First-principles data

CsCdInTe3 (space group C2/c, no. 15) was studied in r²SCAN+rVV10, where its volume per atom equals 40 A^3/atom. Experimentally, CsCdInTe3 (C2/c) has a volume of 39.58 Å³/atom (293 K, diffraction).
Zn2Te3O8 (space group C2/c, no. 15) was studied in DFT-r2SCAN, where its high-frequency dielectric constant ε_∞ equals 4.04.
cubic perovskite potassium manganese fluoride was studied in r²SCANh, where its formation energy from the elements equals -3.1 eV per atom.
magnesite (magnesium carbonate) was studied in HSE06+D3 (remark: of the electrons alone, at long wavelengths), where its refr. index equals 1.62 and its Δn equals 0.172. When it is measured, the refractive index is 1.634 (calcite type, geometric mean of ordinary (twice) and extraordinary indices) and the size of the birefringence is 0.191 (magnesite, at 589 nm).
aluminate sodalite Ca4Al6WO16 (space group I-43m, no. 217) was studied in B3LYP, where its B_0 equals 87 GPa. When Ca4Al6WO16 (sodalite type) is measured, the bulk modulus is 59 GPa.
Within optB88-vdW, monoclinic thallium gallium diselenide is found to have a cell parameter a of 10.902 Å, a unit-cell edge length b of 10.904 Å, a c-axis lattice parameter of 15.822 Å and a crystallographic angle β of 102.13 deg. Experimentally, TlGaSe2 (C2/c) has a = 10.772, b = 10.771, c = 15.636 Å (monoclinic layered, literature crystal structure, on the paper's own axes).
Li3BO3 (space group P21/c) (on the r2SCAN+rVV10 structure) was studied in DFT-r2SCAN, where its high-frequency dielectric constant ε_∞ equals 2.54.
Within HSEsol, Reuss's bound, as under hydrostatic pressure, diopside (CaMgSi2O6) (space group C2/c) is found to have a B_0 of 111 GPa. In experiments on it, the bulk modulus is 113 GPa (clinopyroxene, elasticity measurement).
Cu3N (space group Pm-3m) (on the r2SCAN structure) was studied in r²SCANh, where its computed smallest direct band-gap energy E_g,dir equals 1.43 eV. Experimentally, Cu3N (Pm-3m) has a smallest direct gap of 2.15 eV (film, direct, activated reactive evaporation).
Within optB86b-vdW, 3R-copper indium oxide is found to have a cell parameter a of 3.322 Å and a c-axis lattice parameter of 17.441 Å. Experiment gives it a = 3.292, c = 17.388 Å (delafossite).
Within vdW-DF-cx, Cu2Sb-type dimanganese antimonide is found to have a magnetic moment per atom of 0.5 μB per atom. As measured, it has a saturation moment per atom of 0.627 μB (0 K, absolute saturation).
RbAg2SbS4 (space group P3221) was studied in MS2, where its formation energy from the elements equals -0.4 eV per atom.